Crystal; Space group; System; Method; Volume [Å³ per atom]; experiment
spinel cadmium indium oxide; -; -3% biaxial strain in the (110) plane; PBEsol; 13.5; unstrained CdIn2O4 (Fd-3m): volume 13.75 Å³/atom (diffraction)
Sn2SSeTe2; P3m1; -; PBE+D3(BJ); 27.0; -
ScGaZnO4; R3m; -1.5% uniaxial strain along [11-20]; PET-OMat-S (machine-learned potential); 11.6; -
Cu3Co; #65; +2% uniaxial strain along [100]; SevenNet-0 (machine-learned potential); 11.7; -